First-principles data

ThAs2 [Pnma] | r2SCAN+rVV10 | plasmonic quality −ε1/ε2 at 1064 nm: 0.00 | reflectance at 1064 nm: 48 % | transmittance of daylight through a film 10 nm thick: 17 % | contrast of the reflectance between polarisations at 1064 nm: 16 points
Ca2Sn5Sb [P4/mmm] | DFT (PBEsol) | net moment: 0.00 μB per atom
LiCu2Si [Fm-3m] | r2SCAN meta-GGA | phonon-limited resistivity at 300 K along the best direction in r2SCAN: 5.39 μΩ cm | ratio of the highest to the lowest resistivity by direction in r2SCAN: 1 | phonon-limited resistivity at 77 K by Ziman's formula: 0.76 μΩ cm | rise of the phonon-limited resistivity with temperature at 300 K in r2SCAN: 0.381 % per K | Drude lifetime of the electrons at 300 K in r2SCAN: 15.1 fs | plasma energy in r2SCAN: 7.76 eV
KNaHg2F6 [R3] | r2SCAN+rVV10 | net moment: 0.00 μB per atom
rock-salt LaO [Fm-3m] | DFT (PBEsol) | resistivity at 300 K: 15.3 μΩ cm [measured: resistivity = 270 μΩ cm (NaCl type, 300 K)]
SrPd2In2 [I4/mmm] | r2SCAN meta-GGA | energy of formation: -0.64 eV per atom
CuPt-ordered In0.5Ga0.5As | r2SCAN meta-GGA | density: 5.42 g/cm³ | energy above competing phases: 34 meV/atom | cohesive energy: 3.13 eV/atom
KNa5Te2F2 [P4/mmm] | r2SCAN meta-GGA | energy of formation: -1.85 eV per atom
Li5Al6H2F2 [R-3m] | r2SCAN+rVV10 | energy of formation: -0.97 eV per atom
B20 CoSi [P213] | PBEsol, Reuss's bound at 300 K | Reuss bulk modulus at 300 K by PBEsol: 230.4 GPa [measured: bulk modulus = 207 GPa]
LiRuCuSi [F-43m] | r2SCAN meta-GGA | density: 7.16 g/cm³ | energy above competing phases: 78 meV/atom | cohesive energy: 4.43 eV/atom | states at Fermi level: 0.36 per eV per atom
BiRhS [P213] | HSE06 hybrid DFT | computed band gap: 0.94 eV
RbTlCl [Cmcm] | r2SCAN+rVV10 | net moment: 0.00 μB per atom
RbCd2Bi2 [I4/mmm] | r2SCAN+rVV10 | volume: 32.8 Å³ per atom
Be2Os(CN)6 [Immm] | DFT (PBEsol) | energy of formation: -0.12 eV per atom
ThSbAs [I4/mmm] | r2SCAN+rVV10 | net moment: 0.00 μB per atom
Li4Ag2PbSi [R-3m] | r2SCAN+rVV10, from the Fermi surface | mean plasma frequency: 4.47 eV
Zr3NbGa2 [P-3m1] | linear response in PBEsol | electron-phonon coupling λ: 0.69
half-Heusler MgAuSn | r2SCAN meta-GGA | density: 8.44 g/cm³ | energy above competing phases: -65 meV/atom | states at Fermi level: 0.34 per eV per atom
RbCuSe [Cmcm] | r2SCAN+rVV10 | energy of formation: -0.74 eV per atom
K2Bi2Ta2WO12 [R-3] | HSE06 with spin-orbit coupling | valley splitting of the valence edge in HSE06: 0.000 meV
Ti2InB2 [P63/mmc] | r2SCAN+rVV10 | density: 6.02 g/cm³ | cohesive energy: 5.83 eV/atom | states at Fermi level: 0.294 per eV per atom
YbB2C2 [Pbcn] | HSE06 hybrid DFT | computed least direct gap: 0.30 eV
LiZrTe2 [R-3m] | HSE06 hybrid DFT | computed band gap: 0.00 eV
Sr3Sc2O5Cl2 [I4/mmm] | HSE06 hybrid DFT | computed least direct gap: 6.07 eV
CdSiSe3 [I-42d] | r2SCAN meta-GGA | computed Kane energy of the transition across the least direct gap: 8.54 eV
AgGaSiSe4 [I-4] | r2SCAN meta-GGA | computed least direct gap: 2.28 eV
MgZnSi2O6 [C2/c] | r2SCAN meta-GGA | computed band gap: 4.79 eV
YBi2O4Br [P4/mmm] | rev-vdW-DF2 | energy of formation: -2.13 eV per atom
ThTe2 [P-62m] | r2SCAN+rVV10 | net moment: 0.00 μB per atom
Ta2P [Pnnm] | r2SCAN meta-GGA | width of the hyperbolic range of photon energy: 0.00 eV | chroma C*: 3 | lightness L*: 78 | redness a*: 2 | yellowness b*: 3 | least plasma energy over polarisations: 2.33 eV
Li3Zn [R-3m] | r2SCAN meta-GGA | computed band gap: 0.00 eV